DFT results

Ti2GeO6 [C2] | GGA-PBEsol | cell volume per atom 17.0 Å³/atom
Pb2ZrTiO6 [P4mm] | PBE0 | calculated minimum vertical band gap 4.873 eV
tetragonal Ta<sub>4</sub>NbC<sub>5</sub> [No. 139] | PET-OMAD-S (machine-learned potential) | lowest optical phonon frequency at Γ (imaginary shown as negative) 76.81 1/cm
tetragonal IrCo<sub>2</sub>Ga<sub>3</sub> [No. 123] | GGA-PBEsol | lattice constant a 2.925 Å | c lattice constant 8.603 Å | ρ<sub>calc</sub> 11.72 g/cm^3 | mean nearest-neighbour distance 2.493 Å | shortest center-to-vertex distance in the Ga coordination polyhedron 2.469 Å | longest Ga–neighbour distance in the first coordination sphere 3.154 Å
trigonal GeSb<sub>4</sub>Te<sub>4</sub> [No. 164] | r2SCAN+rVV10 | cell volume per atom 31.0 Å³/atom
MgAgAs-type HoAuSn, under biaxial strain of +3% in the (001) plane, other dimensions fixed | GGA-PBEsol | net magnetization 1.22 Bohr magnetons per atom
La2RuAlO6 [P4/mmm], at 5 GPa | GGA-PBEsol | electronic DOS in a window of about ±0.2 eV centered on the Fermi energy 0.347 states/eV per atom
rhombohedral InGa<sub>3</sub>P<sub>4</sub> [No. 160] | PBE+D3(BJ) | enthalpy of formation -0.37 eV per atom
ZrFe6Si6 [Cmmm], +2.25% uniaxial strain along [1-100], other dimensions held | GGA-PBE (remark: doubtful) | net magnetization 0.00 Bohr magnetons per atom
tetragonal Hf<sub>2</sub>Si<sub>2</sub>PI [No. 99] | GGA-PBEsol (remark: doubtful) | electronic DOS in a window of about ±0.2 eV centered on the Fermi energy 0.190 states/eV per atom
indium monosulfide, 2D sheet | LAK | E<sub>vac</sub> − E<sub>CBM</sub> 4.45 eV
monoclinic MgSnGe<sub>2</sub>O<sub>7</sub> [No. 5] | mBJ | calculated minimum vertical band gap 4.748 eV
hexagonal diamond tin [No. 194] | r2SCAN meta-GGA | electronic DOS in a window of about ±0.2 eV centered on the Fermi energy 0.029 states/eV per atom
orthorhombic InAu<sub>3</sub>O<sub>2</sub> [No. 51], ε_[001] = +0.75%, uniaxial | r2SCAN meta-GGA | electronic DOS in a window of about ±0.4 eV centered on the Fermi energy 0.159 states/eV per atom | E(ε) − E(0) -0.006 meV atom⁻¹ | axial stress under uniaxial loading (tensile positive) 0.118 GPa
tetragonal Sr<sub>2</sub>CaSn<sub>3</sub>O<sub>9</sub> [No. 123], at a pressure of 4.5 GPa | rigid-ion Morse (force field) | cell volume per atom 12.9 Å³/atom
B20 PtAl | GGA-PBEsol | incompressibility 204 GPa
orthorhombic BaSnHf<sub>2</sub>O<sub>6</sub> [No. 25] | r2SCAN meta-GGA | conduction-band effective mass 0.90 mₑ
tetragonal Li<sub>2</sub>PbNP [No. 123] | PBE+D3(BJ) | electronic DOS in a window of about ±0.2 eV centered on the Fermi energy 0.468 states/eV per atom
hexagonal Lu<sub>2</sub>ZrN<sub>2</sub>S<sub>2</sub> [No. 187] | SevenNet-l3i5 (machine-learned potential) (remark: without LO-TO splitting) | top zone-centre optical mode 664 1/cm
tetragonal Cu<sub>2</sub>InGaS<sub>4</sub> [No. 82] | PBE+D3(BJ) | enthalpy of formation -0.60 eV per atom
hexagonal platinum silicide [No. 186] | GGA-PBEsol (remark: doubtful: it includes the strain energy of another functional's geometry) | enthalpy of formation -0.27 eV per atom [lab value: PtSi (Pnma): formation enthalpy -120 kJ/mol (298.15 K)]
Pb2TiNbO6 [P4/mmm] | PET-OMat-S (machine-learned potential) | G<sub>VRH</sub> 74.81 GPa | VRH Young's modulus 196.1 GPa | c<sub>11</sub> 301.9 GPa | c<sub>12</sub> 109.5 GPa | c<sub>13</sub> 110.2 GPa | c<sub>33</sub> 291.5 GPa
body-centered cubic gold | vdW-DF-cx | cell volume per atom 17.2 Å³/atom [lab value: Au (Fm-3m): volume 16.96 Å³/atom (diffraction)]
wurtzite AlN [P63mc], +1.6% biaxial strain in the (10-10) plane, other dimensions held | HSE06 hybrid DFT | calculated VBM–CBM gap 5.29 eV [lab value: unstrained AlN (2H, P63mc): band gap 6.2 eV (300 K)]